Computed values

In2 S1 Te1 [P2/m] | PBE | volume 30 Å³/atom
As1 Ca1 Cd1 I1 [Pmm2], under uniaxial strain of +3% in the [001] direction | PBEsol | volume 37 Å³/atom
rock-salt NaI, at 2 GPa | r2SCAN | volume 31 Å³/atom; vs experiment: NaI (Fm-3m) at ambient pressure: volume = 33.90 Å³/atom (diffraction)
RbLi6BiO6 [R-3m] | MACE-MPA-0 (machine-learned potential) | volume 11 Å³/atom
SiSn [P63mc], started as P63mc (form 1) | PET-MAD-S 1.6 (machine-learned potential) | volume 27 Å³/atom
titanium molybdenum nitride Ti2MoN3 [P-3m1], at 3 GPa | PBEsol | volume 9 Å³/atom
BaScGeH [P-6m2] | PET-MAD-S 1.6+D3(BJ) (machine-learned potential) | volume 22 Å³/atom
magnesium zinc aluminum oxide MgZnAl4O8 [F-43m], under biaxial strain of +1.2% in the (001) plane | PBEsol | volume 10 Å³/atom
Ge1 O6 Si2 [C222], under biaxial strain of +2% in the (010) plane | r2SCAN | volume 15 Å³/atom
C1 Ge1 Si1 [Imm2], under biaxial strain of -2% in the (001) plane | PET-OMat-S (machine-learned potential) | volume 14 Å³/atom
ScInGaN3 [P3m1], +2.25% uniaxial strain along [1-100] | PET-MAD-S 1.6 (machine-learned potential) | volume 14 Å³/atom
rutile-type CoF2, under biaxial strain of +1.6% in the (001) plane | SevenNet-l3i5 (machine-learned potential) | volume 12 Å³/atom; vs experiment: unstrained CoF2 (P42/mnm): volume = 11.69 Å³/atom (diffraction)
ceria (CeO2) [Fm-3m] | PBE | volume 14 Å³/atom; vs experiment: volume = 13.20 Å³/atom (diffraction)
niobium vanadium nitride Nb2VN3 [Pmn2_1] | PBE | volume 10 Å³/atom
LiTl2InF6 [Fm-3m], -1% uniaxial strain along [001] | vdW-DF2 | volume 16 Å³/atom
Ge1 O4 Zr1 [Pmn2_1], under biaxial strain of -1.5% in the (100) plane | r2SCAN | volume 11 Å³/atom; vs experiment: unstrained Ge1 O4 Zr1 (I41/a): volume = 10.41 Å³/atom (diffraction)
scandium indium gallium selenide Sc2InGaSe6 [R3] | PBEsol | volume 24 Å³/atom
BaSi2 [P6/mmm], at 1 GPa | PBEsol | volume 24 Å³/atom; vs experiment: BaSi2 (P6/mmm) at ambient pressure: volume = 26.87 Å³/atom (diffraction)
titanium niobium aluminum carbide Ti3Nb3Al2C4 [P3m1], under biaxial strain of +1% in the (0001) plane | PET-OMAD-S (machine-learned potential) | volume 13 Å³/atom
MgZn3O4 [P-43m], +1.5% uniaxial strain along [001] | rigid-ion Morse (force field) | volume 12 Å³/atom
hafnium zirconium titanium nitride HfZr2Ti2N5 [I4/mmm], under biaxial strain of +1.2% in the (110) plane | PBE | volume 11 Å³/atom
O2 Sn1 Te1 Ti1 [Pmm2], at 5 GPa | PET-MAD-S 1.6 (machine-learned potential) | volume 18 Å³/atom
WSiC2 [P3m1] | PBE | volume 12 Å³/atom
Mo1 S2 Se2 W1 [P3m1], under biaxial strain of -3% in the (0001) plane | r²SCAN+D3(BJ) | volume 18 Å³/atom